Cd(H2PO2)2 (C2/c): theory against experiment

Volume. Calculations give 11.7 Å³/atom with r²SCAN+rVV10 and 11.8 Å³/atom with r²SCAN+D4. Experiment gives 12.05 Å³/atom (293 K, diffraction).